rhombohedral GeSb2Te4 (space group R3m, no. 160) was studied in rev-vdW-DF2, where its volume equals 31.2 Å^3/atom.
Within PET-OMat-S (machine-learned potential), Sc2InGaAl2N6 (space group C2) is found to have a volume of 10.5 Å^3/atom.
hexagonal ZrMoN2 (space group P-6m2, no. 187) was studied in PET-OMat-S (machine-learned potential), where its volume equals 10.9 Å^3/atom.
Within MACE-MPA-0 (machine-learned potential), orthorhombic PdNiSi2 (space group Pmc21, no. 26) is found to have a volume of 13.4 Å^3/atom.
Within SevenNet-0 (machine-learned potential), tetragonal Sr2AlTaO6 (space group P4/mmm, no. 123) is found to have a volume of 12.4 Å^3/atom.
Within PET-OMAD-S (machine-learned potential), TaAs (space group I41md) is found to have a volume of 17.1 Å^3/atom.
Within MACE-MPA-0 (machine-learned potential), tetragonal Mn3Zn2Al (space group P4/mmm, no. 123) is found to have a volume of 13.5 Å^3/atom.
rutile TiO2 (space group P42/mnm, no. 136) was studied in PBE+U+D3(BJ), where its volume equals 10.6 Å^3/atom. When it is measured, the volume is 10.38 Å³/atom (diffraction).
Within PBE, TaMoO4 (space group P21/c) is found to have a volume of 11.0 Å^3/atom.
orthorhombic Y3Sc3FeP2 (space group Amm2, no. 38) was studied in LAK, where its volume equals 21.8 Å^3/atom.
monoclinic YIn3O6 (space group Pc, no. 7) was studied in PBEsol, where its volume equals 12.7 Å^3/atom.
GaAlAsP (space group Cm) was studied in r2SCAN+D4, where its volume equals 21.4 Å^3/atom.
tetragonal CaMgWMoO8 (space group I-4, no. 82) was studied in PET-OMat-S (machine-learned potential), where its volume equals 12.4 Å^3/atom.
Within PBEsol, Gd2O3 (space group R-3c) is found to have a volume of 15.0 Å^3/atom. Experiment gives Gd2O3 (Ia-3) a volume of 15.80 Å³/atom (293 K, diffraction).
rock salt GaN (space group Fm-3m, no. 225) was studied in PBE, where its volume equals 9.8 Å^3/atom. In the lab, GaN (P63mc) shows a volume of 11.52 Å³/atom (diffraction).
Within optB88-vdW, tetragonal ZrTaC2 (space group P4/mmm, no. 123) is found to have a volume of 12.1 Å^3/atom.
Within rigid-ion Morse (force field), monoclinic SnSi2O6 (space group C2, no. 5) is found to have a volume of 14.8 Å^3/atom.
Within PET-OMAD-S+D3(BJ) (machine-learned potential), trigonal Sc2InN3 (space group P-3m1, no. 164) is found to have a volume of 11.3 Å^3/atom.
tetragonal Ti2Zn5Rh (space group I4/mmm, no. 139) was studied in PBEsol, where its volume equals 14.2 Å^3/atom.
InScAlN3 (space group Imm2) was studied in PBE, where its volume equals 11.0 Å^3/atom.
monoclinic MgZnBr4 (space group P2/m, no. 10) was studied in PET-MAD-S 1.6+D3(BJ) (machine-learned potential), where its volume equals 25.6 Å^3/atom.
Within MACE-MPA-0 (machine-learned potential), monoclinic CuNbO3 (space group C2/m, no. 12) is found to have a volume of 15.9 Å^3/atom.
Within MACE-MPA-0 (machine-learned potential), monoclinic YScTa2O8 (space group P2, no. 3) is found to have a volume of 12.6 Å^3/atom.
tetragonal BaSrTiSnO6 (space group I-4, no. 82) was studied in SevenNet-l3i5 (machine-learned potential), where its volume equals 13.5 Å^3/atom.